DFT results

Within PBEsol+SOC, Ag is found to have a mean atomic volume of 17 Å3/atom. When it is measured, the volume is 17.06 Å³/atom (diffraction).
Within PBEsol, TaTiWC₃ (tantalum titanium tungsten carbide) (I4mm) is found to have a mean atomic volume of 10 Å3/atom.
ordered HgSe₀.₅Te₀.₅ (R3m) was studied in r²SCAN, where its mean atomic volume equals 33 Å3/atom.
AgNCO (R3m) was studied in PBE, where its mean atomic volume equals 16 Å3/atom.
Within PBEsol, rock-salt CaSe is found to have a mean atomic volume of 25 Å3/atom.
ordered PbTe₀.₇₅Se₀.₂₅ (Pm3̄m) was studied in GFN1-xTB (tight binding), where its mean atomic volume equals 29 Å3/atom.
Within LDA, W is found to have a mean atomic volume of 16 Å3/atom. Experimentally, W (Im-3m) has a volume of 15.85 Å³/atom (298 K, diffraction).
Within SevenNet-0 (machine-learned potential), wurtzite ZnS (P63mc) (+2.4% uniaxial strain along [0001]) is found to have a mean atomic volume of 21 Å3/atom. In experiments on unstrained ZnS (P63mc), the volume is 19.81 Å³/atom (diffraction).
Sr3Ga3SiGe2H3 (R3) was studied in PET-OMAD-S (machine-learned potential), where its mean atomic volume equals 18 Å3/atom.
alpha-Ti (P6₃/mmc) was studied in LDA, where its mean atomic volume equals 16 Å3/atom. In the lab, Ti (P63/mmc) shows a volume of 17.66 Å³/atom (diffraction).
Within SCAN, Mg₆CdIn intermetallic (P6̄m2) is found to have a mean atomic volume of 21 Å3/atom.
Within PBEsol, ilmenite-type MgTiO₃ (at a pressure of 7.5 GPa) is found to have a mean atomic volume of 10 Å3/atom. In the lab, MgTiO3 (R-3) at ambient pressure shows a volume of 10.25 Å³/atom (diffraction).